Simulation summary

Formula & observed & Functional & Mean atomic volume [A^3/atom] \\
\hline
pyrochlore Yb₂Ti₂O₇ & volume = 11.68 Å³/atom (diffraction) & HSE06+D3 & 11.1 \\